First-principles data

MgCuZn4O6 (P3m1), (0001) plane strained biaxially by +3% by DFT-PBE => a-axis lattice constant 3.377 angstrom, unit cell dimension c 15.27 angstrom, ρ_calc 4.901 g/cm^3, mean NN distance 2.015 angstrom, minimum distance from O to its nearest neighbors 1.999 angstrom, longest O bond length in the first coordination shell 2.053 angstrom
antiperovskite Fe3PdN by DFT-PBEsol => a-axis lattice constant 3.799 angstrom, ρ_calc 8.719 g/cm^3, mean NN distance 2.057 angstrom; vs observed: a = 3.866 Å (perovskite-like, M on 1a corner site)
tetragonal zirconium oxide, uniaxial [110] strain of +1% by DFT-PBEsol => a-axis lattice constant 3.600 angstrom, unit cell dimension c 5.169 angstrom, ρ_calc 6.108 g/cm^3, mean NN distance 2.080 angstrom, minimum distance from O to its nearest neighbors 2.080 angstrom, longest O bond length in the first coordination shell 2.080 angstrom; vs observed: unstrained ZrO2 (tetragonal, P42/nmc): a = 5.11 Å (face-centred fluorite-type cell), density 6.1 g/cm³ (theoretical density)
Al2Cu (P-3m1) by DFT-PBEsol => a-axis lattice constant 2.842 angstrom, unit cell dimension c 6.163 angstrom, ρ_calc 4.526 g/cm^3, mean NN distance 2.545 angstrom, minimum distance from Cu to its nearest neighbors 2.545 angstrom, longest Cu bond length in the first coordination shell 2.842 angstrom; vs observed: Al2Cu (θ, I4/mcm): density 4.36 g/cm³
ordered Ga0.875Al0.125N (P-4m2) by DFT-PBEsol => a-axis lattice constant 3.171 angstrom, unit cell dimension c 17.91 angstrom, ρ_calc 5.780 g/cm^3, mean NN distance 1.938 angstrom
nickel(II) tungstate (NiWO4) (P2/c), uniaxial [100] strain of +1% by DFT-r2SCAN (remark: not the ground state) => a-axis lattice constant 4.628 angstrom, length of lattice vector b 5.639 angstrom, unit cell dimension c 4.892 angstrom, ρ_calc 7.972 g/cm^3, mean NN distance 1.875 angstrom, minimum distance from O to its nearest neighbors 1.802 angstrom; vs observed: NiWO4 (P2/c): a = 4.6, b = 5.666, c = 4.912 Å (powder X-ray diffraction, on the paper's own axes)
AlB7N8 (Cmm2), uniaxial [100] strain of -0.5% by PBE+D3(BJ) => a-axis lattice constant 5.161 angstrom, length of lattice vector b 12.94 angstrom, unit cell dimension c 4.486 angstrom, ρ_calc 2.380 g/cm^3, mean NN distance 1.469 angstrom, minimum distance from Al to its nearest neighbors 1.685 angstrom
Ga2NP (R3m), pressure: 9 GPa by DFT-PBE => a-axis lattice constant 3.463 angstrom, unit cell dimension c 17.30 angstrom, ρ_calc 5.113 g/cm^3, mean NN distance 2.045 angstrom, minimum distance from P to its nearest neighbors 2.228 angstrom, longest P bond length in the first coordination shell 2.308 angstrom
MnFe2Pd4Ni5 (P4mm), -2.4% biaxial strain in the (110) plane by DFT-PBEsol => a-axis lattice constant 3.709 angstrom, unit cell dimension c 10.43 angstrom, ρ_calc 10.26 g/cm^3, mean NN distance 2.492 angstrom, minimum distance from Fe to its nearest neighbors 2.399 angstrom, longest Fe bond length in the first coordination shell 2.683 angstrom
ZrSnS2Se2 (Pm) by PBE+D3(BJ) => a-axis lattice constant 5.944 angstrom, length of lattice vector b 3.680 angstrom, unit cell dimension c 6.568 angstrom, ρ_calc 4.994 g/cm^3, mean NN distance 2.581 angstrom, conventional unit cell angle β 91.11 deg
ordered Zr0.5Ti0.5Sn (Pmn2_1) by DFT-r2SCAN => a-axis lattice constant 4.238 angstrom, length of lattice vector b 7.267 angstrom, unit cell dimension c 5.613 angstrom, ρ_calc 7.233 g/cm^3, mean NN distance 2.821 angstrom, minimum distance from Zr to its nearest neighbors 2.877 angstrom
Ca2TaTiO6 (P4/mmm), at 2.5 GPa by DFT (LDA) => a-axis lattice constant 5.472 angstrom, unit cell dimension c 3.887 angstrom, ρ_calc 5.777 g/cm^3, mean NN distance 2.091 angstrom, mean Ti-site bond distance (CN = 6) 1.928 angstrom
Fe6CoNi5 (P4/mmm) by DFT-PBEsol => a-axis lattice constant 3.511 angstrom, unit cell dimension c 10.49 angstrom, ρ_calc 8.825 g/cm^3, mean NN distance 2.475 angstrom
Nb2CN (Imma), uniaxial [100] strain of -0.5% by DFT-PBE => a-axis lattice constant 4.407 angstrom, length of lattice vector b 4.457 angstrom, unit cell dimension c 17.96 angstrom, ρ_calc 7.976 g/cm^3, mean NN distance 2.190 angstrom, minimum distance from C to its nearest neighbors 2.172 angstrom
SnGeSi2O8 (P1), (001) plane strained biaxially by -1.2% by DFT-PBEsol => a-axis lattice constant 4.977 angstrom, length of lattice vector b 4.980 angstrom, unit cell dimension c 7.324 angstrom, ρ_calc 3.435 g/cm^3, mean NN distance 1.685 angstrom, minimum distance from O to its nearest neighbors 1.620 angstrom
SrCaTi2O6 (P4/mmm), pressure: 7.5 GPa by DFT-PBE => a-axis lattice constant 3.860 angstrom, unit cell dimension c 7.716 angstrom, ρ_calc 4.613 g/cm^3, mean NN distance 2.082 angstrom, minimum distance from O to its nearest neighbors 1.905 angstrom, longest O bond length in the first coordination shell 1.953 angstrom
PdPb2 (I4/mcm), +1.5% uniaxial strain along [001] by DFT-r2SCAN => a-axis lattice constant 6.906 angstrom, unit cell dimension c 5.995 angstrom, ρ_calc 12.10 g/cm^3, mean NN distance 2.986 angstrom, minimum distance from Pb to its nearest neighbors 2.986 angstrom, longest Pb bond length in the first coordination shell 3.757 angstrom; vs observed: unstrained PdPb2 (CuAl2 type, I4/mcm): a = 6.849, c = 5.833 Å (X-ray diffraction)
PtPdNi2Ge4 (Pm) by DFT-PBEsol => a-axis lattice constant 5.517 angstrom, length of lattice vector b 3.532 angstrom, unit cell dimension c 5.976 angstrom, ρ_calc 10.12 g/cm^3, mean NN distance 2.394 angstrom, conventional unit cell angle β 90.08 deg
CuTlO2 (R-3m), pressure: 6 GPa by DFT-PBE => a-axis lattice constant 3.057 angstrom, unit cell dimension c 19.85 angstrom, ρ_calc 9.305 g/cm^3, mean NN distance 2.094 angstrom
ordered Zr0.25Ti1.75N (Amm2), uniaxial [001] strain of -2% by DFT-PBE => a-axis lattice constant 6.173 angstrom, length of lattice vector b 7.038 angstrom, unit cell dimension c 7.037 angstrom, ρ_calc 5.240 g/cm^3, mean NN distance 2.067 angstrom, minimum distance from Ti to its nearest neighbors 2.008 angstrom
CrMn3Te4 (C2/m) by DFT-PBE => a-axis lattice constant 14.49 angstrom, length of lattice vector b 4.100 angstrom, unit cell dimension c 7.088 angstrom, ρ_calc 6.570 g/cm^3, mean NN distance 2.826 angstrom, conventional unit cell angle β 119.2 deg
GdFe4B4 (P4_2/n) by PBE+U => a-axis lattice constant 6.984 angstrom, unit cell dimension c 3.812 angstrom
MnFeGe2 (P6/mmm), (0001) plane strained biaxially by -0.5% by DFT (LDA) => a-axis lattice constant 4.872 angstrom, unit cell dimension c 7.897 angstrom, ρ_calc 7.858 g/cm^3, mean NN distance 2.424 angstrom, minimum distance from Ge to its nearest neighbors 2.419 angstrom, longest Ge bond length in the first coordination shell 2.436 angstrom
silicon dicarbide (SiC2) (P-3m1) by DFT-PBEsol => a-axis lattice constant 2.914 angstrom, unit cell dimension c 7.423 angstrom, ρ_calc 3.170 g/cm^3, mean NN distance 1.631 angstrom, minimum distance from Si to its nearest neighbors 1.831 angstrom, longest Si bond length in the first coordination shell 1.831 angstrom
ZrTi3Si3Ge (Pm), (010) plane strained biaxially by +1.5% by DFT-PBEsol => a-axis lattice constant 5.154 angstrom, length of lattice vector b 3.643 angstrom, unit cell dimension c 6.739 angstrom, ρ_calc 5.141 g/cm^3, mean NN distance 2.531 angstrom, minimum distance from Si to its nearest neighbors 2.406 angstrom
ScFeRh (Imma), +3% biaxial strain in the (001) plane by DFT-PBE => a-axis lattice constant 4.967 angstrom, length of lattice vector b 5.548 angstrom, unit cell dimension c 6.924 angstrom, ρ_calc 7.091 g/cm^3, mean NN distance 2.625 angstrom, minimum distance from Fe to its nearest neighbors 2.484 angstrom
alpha-cristobalite GeO2 (P41212), -0.8% biaxial strain in the (001) plane by DFT-PBE => a-axis lattice constant 5.038 angstrom, unit cell dimension c 7.345 angstrom, ρ_calc 3.728 g/cm^3, mean NN distance 1.780 angstrom, minimum distance from Ge to its nearest neighbors 1.780 angstrom, longest Ge bond length in the first coordination shell 1.784 angstrom; vs observed: unstrained GeO2 (α): density 6.239 g/cm³; unstrained GeO2 (α-cristobalite type, P41212): a = 4.99, c = 7.06 Å
cubic chromium mononitride, uniaxial [111] strain of -1% by DFT-PBE (remark: not the ground state) => a-axis lattice constant 4.145 angstrom, ρ_calc 6.155 g/cm^3, mean NN distance 2.073 angstrom, minimum distance from N to its nearest neighbors 2.073 angstrom, longest N bond length in the first coordination shell 2.073 angstrom, mean lateral strain ε_lat 0.286 %; vs observed: unstrained CrN (cubic rock salt, Fm-3m): a = 4.15 Å (300 K); unstrained CrN (fcc, Fm-3m): density 6.14 g/cm³
monoclinic hafnium dioxide, uniaxial [100] strain of -3% by DFT-PBE => a-axis lattice constant 5.013 angstrom, length of lattice vector b 5.278 angstrom, unit cell dimension c 5.344 angstrom, ρ_calc 10.00 g/cm^3, mean NN distance 2.086 angstrom, minimum distance from O to its nearest neighbors 2.053 angstrom; vs observed: HfO2 (P21/c): a = 5.117, b = 5.175, c = 5.291 Å (on the paper's own axes); unstrained HfO2 (monoclinic, baddeleyite type, P21/c): density 10.108 g/cm³ (298 K, X-ray density)
silicon carbide (SiC) (Pmma) by DFT-r2SCAN => a-axis lattice constant 2.601 angstrom, length of lattice vector b 3.421 angstrom, unit cell dimension c 4.777 angstrom, ρ_calc 3.133 g/cm^3, mean NN distance 1.761 angstrom, minimum distance from C to its nearest neighbors 1.569 angstrom; vs observed: SiC (hexagonal, P63mc): density 3.17 g/cm³ (single crystal, specific gravity)
InGa3Se3S (P3m1), +3% uniaxial strain along [1-100] by PBE+D3(BJ) => a-axis lattice constant 3.867 angstrom, unit cell dimension c 15.82 angstrom, ρ_calc 4.896 g/cm^3, mean NN distance 2.488 angstrom, minimum distance from S to its nearest neighbors 2.407 angstrom, longest S bond length in the first coordination shell 2.445 angstrom
L10 NiFe (P4/mmm), -1.5% biaxial strain in the (001) plane by DFT-PBEsol => a-axis lattice constant 2.429 angstrom, unit cell dimension c 3.584 angstrom, ρ_calc 8.990 g/cm^3, mean NN distance 2.429 angstrom, minimum distance from Ni to its nearest neighbors 2.429 angstrom, longest Ni bond length in the first coordination shell 2.483 angstrom; vs observed: unstrained NiFe (tetrataenite, P4/mmm): density 8.28 g/cm³; unstrained NiFe (tetrataenite, tetraauricupride type, P4/mmm): a = 2.533, c = 3.582 Å (primitive tetragonal cell, Z=1)